Calculated properties

formula  space group  experiment  method  volume [Å³ per atom]
barium zinc oxide (BaZnO$_{2}$)  P4/mmm, No. 123  BaZnO2 (P3121): volume 17.00 Å³/atom (diffraction)  r2SCAN  16
UIr2Si2  I4/mmm  UIr2Si2 (P4/nmm): volume 16.25 Å³/atom (diffraction)  r2SCAN  17